{"compound": "Heusler Co2MnGa", "space_group": "Fm-3m", "method": "DFT (PBEsol)", "V/N [Å^3/atom]": 11.2}
{"compound": "β-GaS", "system": "As_S center, 1 in every 16 substituted", "method": "HSE06 hybrid DFT", "theoretical width of the largest electronic gap close to EF [eV]": 1.434, "theoretical energy gap between occupied and unoccupied states [eV]": 0.086, "cell spin magnetic moment [μB]": 0.997, "maximum local spin moment [μB]": 0.239, "experimental value": "undoped GaS (P63/mmc): band gap 2.5 eV"}
{"compound": "Ba2As2Se5", "space_group": "P21", "method": "HSE06@PBE", "theoretical width of the largest electronic gap close to EF [eV]": 1.676, "theoretical energy gap between occupied and unoccupied states [eV]": 1.676, "experimental value": "band gap 1.45 eV (monoclinic Ba2As2Se5 type, powder, diffuse reflectance)"}
{"compound": "brookite TiO2", "method": "HSE06 hybrid DFT", "theoretical band-gap energy [eV]": 3.86, "experimental value": "band gap 3.1 eV (brookite)"}
{"compound": "wurtzite BeTe", "system": "Be_i^{×} center, supercell of 48 atoms", "method": "DFT (PBEsol)", "theoretical width of the largest electronic gap close to EF [eV]": 0.943, "theoretical energy gap between occupied and unoccupied states [eV]": 0.739, "experimental value": "undoped BeTe (F-43m): band gap 2.8 eV"}
{"compound": "PtZnGa2Al2", "space_group": "R3m", "system": "Pt_Ga^{×} center (4-fold site), 24-atom supercell, referenced to the pure elements", "method": "PW91", "remark": "doubtful: it includes the strain energy of another functional's geometry", "formation energy E_f [eV]": -0.77}
{"compound": "PtFeCo3Ni3", "space_group": "P4mm", "system": "(001) biaxial strain, ε∥ = -1.5%", "method": "DFT (PBE)", "D(E) averaged from about 0.4 eV below to about 0.4 eV above EF [states/eV per atom]": 1.132, "spin polarization ratio near the Fermi energy [%]": -55.35, "maximum local spin moment [μB]": 2.730}
{"compound": "SnGe3Si8", "space_group": "P3m1", "system": "Ge_Si^{×} center (site 3 of 8), 36-atom supercell, referenced to the pure elements", "method": "DFT (PBEsol)", "remark": "doubtful: it includes the strain energy of another functional's geometry", "formation energy E_f [eV]": -0.07}